First-principles data

LiTiReO6 (P312) was studied in r²SCAN, where its mean atomic volume equals 11.2 Å³ per atom.
Measurements on CaZnSn (P63mc) find a volume of 23.86 Å³/atom (diffraction). Within r²SCAN, CaZnSn (P-6m2) is found to have a mean atomic volume of 25.4 Å³ per atom.
Cs3TaTe4 (P-42_1c) was studied in PBE, where its mean atomic volume equals 51.0 Å³ per atom.
Sr2CrVO6 (Fm-3m) was studied in r2SCAN+U, where its mean atomic volume equals 11.3 Å³ per atom.
Hf2ZrBeN (Cmcm) was studied in r²SCAN, where its mean atomic volume equals 15.6 Å³ per atom.
Mn2FeTaO6 (P1) was studied in r²SCAN, where its mean atomic volume equals 11.1 Å³ per atom.
MnAlSi (P4/nmm) was studied in PBE, where its mean atomic volume equals 12.2 Å³ per atom.
Within HSE06+D3, SrGeOTeS (P2_12_12_1) is found to have a mean atomic volume of 23.2 Å³ per atom.
Within r²SCAN, LiCu2O3 (Immm) is found to have a mean atomic volume of 8.7 Å³ per atom.
Within PBE, LaCo2 (R-3m) is found to have a mean atomic volume of 16.3 Å³ per atom.
LiMnO3 (C2/m) was studied in r2SCAN+U, where its mean atomic volume equals 10.1 Å³ per atom.
Within PBEsol, NaAlVO4 (Cmc2_1) is found to have a mean atomic volume of 9.4 Å³ per atom.
Within r2SCAN+U, Nd2FeO5 (C2) is found to have a mean atomic volume of 14.2 Å³ per atom.
Within r2SCAN+rVV10, NaLiB2O4 (P2_1/c) is found to have a mean atomic volume of 9.6 Å³ per atom.
Within r²SCAN, ZnFe2TcO6 (R3) is found to have a mean atomic volume of 10.4 Å³ per atom.
Na3CrO4 (I-42m) was studied in r2SCAN+U, where its mean atomic volume equals 13.6 Å³ per atom.